{"compound": "orthorhombic tin antimonide (SnSb)", "space_group": "#51", "system": "3/3 superlattice", "method": "LDA", "volume [Å³/atom]": 27.1, "observed": "SnSb (Fm-3m): volume 28.79 Å³/atom (diffraction)"}